compound; space group; system; measured; functional; remark; result
Cr3Si-type V3Ni; -; -; -; rSCAN; doubtful: it includes the strain energy of another functional's geometry; formation energy from the elements -0.16 eV atom⁻¹
anti-K2NiF4-type Ca4As2O; -; -; a = 4.537 Å; r2SCAN meta-GGA; -; "volumetric mass density 3.401 g/cc; mean NN distance 2.572 Å; unit-cell edge length a 4.547 Å; c lattice constant 15.40 Å; average distance from Ca to its 2 nearest neighbors 2.535 Å"
trigonal C1 N1 Ta1 V1; P3m1; -; -; MACE-MPA-0 (machine-learned potential); -; "modulus of rigidity (Hill average) 101.2 GPa; Young's modulus (Voigt–Reuss–Hill average) 270.9 GPa; C11 482.4 GPa; C12 184.9 GPa; C13 159.1 GPa; C33 542.5 GPa"
CoBr2; -; sheet, two layers, parallel, Br over Br; -; rev-vdW-DF2; -; EA 5.97 eV
trigonal Ni7 Si2 Sn2; P3m1; 2 + 2 superlattice; -; MACE-MPA-0 (machine-learned potential); -; V/N 13.3 Å³/atom
hexagonal Al4 Ba1 La1; P6/mmm; -; -; PET-OMAD-S (machine-learned potential); -; bulk modulus B 40 GPa
tetragonal Hg1 Se4 Si1 Zn1; I-4; -; -; PET-OMAD-S (machine-learned potential); -; "C44 20.57 GPa; polycrystalline Poisson's ratio ν (Hill average) 0.281; polycrystalline longitudinal elastic wave velocity v_l 3.328 km/s; polycrystalline shear wave velocity 1.835 km/s; elastic Debye temperature θ_D 210.8 K"
rhombohedral Hf1 S4 Se4 Sn3; R3m; 1 + 1 superlattice; -; DFT (PBE); doubtful: it includes the strain energy of another functional's geometry; formation energy from the elements -0.58 eV atom⁻¹
VMoN2; P-6m2; -; -; PW91; doubtful: it includes the strain energy of another functional's geometry; formation energy from the elements -0.77 eV atom⁻¹
GaSe; -; sheet, two layers, turned 180°, Se over a hollow; -; PBE+D3(BJ); -; "unit-cell edge length a 3.779 Å; mean NN distance 2.469 Å; thickness d from the bottommost to the topmost atom 12.75 Å; vertical separation of the two layer centers 7.921 Å"
zinc-blende GaN; F-43m; -; GaN (P63mc): volume = 11.52 Å³/atom (diffraction); DFT (PBEsol); -; V/N 11.4 Å³/atom
Mo1 Se1 Te1; -; nanosheet, two layers, parallel, Te over Mo; -; HSE06 hybrid DFT; -; computed direct band gap 1.215 eV
chalcopyrite AgAlSe2; -; -; -; DFT (PBE); -; electron band mass 0.13 m0
In1 Se1; -; nanosheet, two layers, turned 180°, Se over In; -; r2SCAN meta-GGA; -; EA 4.48 eV
Ga1 S1; -; nanosheet, two layers, turned 180°, S over Ga; -; PBE+D3; -; computed direct band gap 2.270 eV
InAl3As4; Amm2; -; -; r2SCAN meta-GGA; -; V/N 24.2 Å³/atom
KLiTa2O6; R3; -; -; r²SCAN+D3(BJ)-ATM; doubtful: the result may have an error that comes from the set-up or the analysis; electron band mass 1.07 m0
orthorhombic Cd1 Mg1 S3 Te1 Zn2; Pmm2; 3 + 3 superlattice; -; PBE+D3(BJ); doubtful: it includes the strain energy of another functional's geometry; formation energy from the elements -0.80 eV atom⁻¹
orthorhombic Ir1 Ni1; Pmmn; 2 + 2 superlattice; -; DFT (PBE); -; average distance from Ni to its 12 nearest neighbors 2.621 Å
Bi2 Se2 Te1; -; nanosheet; -; vdW-DF-cx; -; EA 4.79 eV
AlGaPSb; Pm; 1 + 1 superlattice; -; PET-OMat-S (machine-learned potential); -; "modulus of rigidity (Hill average) 32.34 GPa; Young's modulus (Voigt–Reuss–Hill average) 81.52 GPa; polycrystalline Poisson's ratio ν (Hill average) 0.260; hardness (Vickers, empirical estimate) 4.883 GPa; polycrystalline longitudinal elastic wave velocity v_l 4.939 km/s; polycrystalline shear wave velocity 2.811 km/s"
rhombohedral Al1 Bi2 O6 Sc1; R3; 1 + 1 superlattice; -; DFT (PBEsol); -; V/N 12.2 Å³/atom
hexagonal Hf1 Mo1 N2; P-6m2; -; -; PET-MAD-S 1.6 (machine-learned potential); -; formation energy from the elements -1.05 eV atom⁻¹
hexagonal B2 Dy1 Ir3; P6/mmm; -; -; DFT (PBEsol); -; "density of states within about 0.4 eV of the Fermi energy 1.135 states/eV per atom; spin polarisation of the electronic states near the Fermi level -71.25 %; largest local spin magnetic moment μ_spin 4.678 Bohr magnetons"